When Te (P3121) is measured, the band gap is 0.33 eV. Within HSE06 with spin-orbit coupling, trigonal Te (space group P3_121) (on the r2SCAN+rVV10 structure) is found to have a theoretical minimum vertical gap between the valence and conduction bands of 0.38 eV. Experimentally, B3Ba5FO9 (Pnma) has an optical gap of 5.3 eV (orthorhombic, Sr5(BO3)3F type, single crystal, 300 K, optical absorption). orthorhombic B3Ba5FO9 (space group Pnma) was studied in DFT-LDA, where its theoretical minimum vertical gap between the valence and conduction bands equals 4.15 eV. Measurements on O20P5Rb3Ti3 (Pca21) find a band gap of 3.54 eV (orthorhombic, UV-Vis diffuse reflectance). orthorhombic O20P5Rb3Ti3 (space group Pca2_1) was studied in revPBE, where its theoretical minimum vertical gap between the valence and conduction bands equals 2.57 eV. Within HSE06 hybrid DFT, double perovskite La2MgO6Ti is found to have a theoretical minimum vertical gap between the valence and conduction bands of 5.01 eV. Within HSE06 hybrid DFT, orthorhombic Ag2BaS4Sn (space group I222) (on the r2SCAN structure) is found to have a theoretical minimum vertical gap between the valence and conduction bands of 1.94 eV. monoclinic CaO5Te2 (space group P2_1/c) was studied in r2SCANh, where its theoretical minimum vertical gap between the valence and conduction bands equals 4.77 eV. Within CAM-B3LYP, monoclinic Se3Zr (space group P2_1/m) (on the r2SCAN+rVV10 structure) is found to have a theoretical minimum vertical gap between the valence and conduction bands of 4.03 eV. Within HSEsol, α-BeO4S is found to have a theoretical minimum vertical gap between the valence and conduction bands of 9.31 eV. In experiments on ClInS4Sb2 (C2/m), the band gap is 1.8 eV (UV-vis diffuse reflectance). Within PBE0, monoclinic ClInS4Sb2 (space group C2/m) (on the r2SCAN+rVV10 structure) is found to have a theoretical minimum vertical gap between the valence and conduction bands of 2.86 eV. Measurements on STl2 (R3) find a band gap of 1.12 eV (anti-CdI2-type superstructure, optical absorption). rhombohedral STl2 (space group R3) was studied in r2SCANh, where its theoretical minimum vertical gap between the valence and conduction bands equals 1.75 eV. Measurements on BiClO (P4/nmm) find a smallest direct gap of 3.5 eV (298 K, optical absorption). Within PBE0, tetragonal BiClO (space group P4/nmm) (on the r2SCAN+rVV10 structure) is found to have a theoretical minimum vertical gap between the valence and conduction bands of 4.81 eV. Within CAM-B3LYP, cubic perovskite CsCaCl3 (space group Pm-3m) (on the r2SCAN+rVV10 structure) is found to have a theoretical minimum vertical gap between the valence and conduction bands of 9.99 eV.